Calculated properties

We ran HISS on Mg2Si in Fm-3m and found that its calculated widest gap near the Fermi level is 0.726 eV and its calculated gap between filled and empty levels is 0.726 eV. Experimentally, it has a band gap of 0.77 eV (extrapolated to 0 K).
We ran HSE06+D3(BJ) on HfZr4Se10 in C2/m and found that its calculated widest gap near the Fermi level is 1.007 eV and its calculated gap between filled and empty levels is 1.007 eV.
We ran DFT-PBEsol on Co2Fe3Ni5 in P2/m and found that its mean distance from Co to its 12 nearest neighbours is 2.462 Å.
When substitutional Ca on the Pd site in PdTe2 in P-3m1 (1 of 9 replaced) is calculated with r²SCAN+SOC, the density of states within about 0.4 eV of the Fermi level is 0.490 states/eV per atom.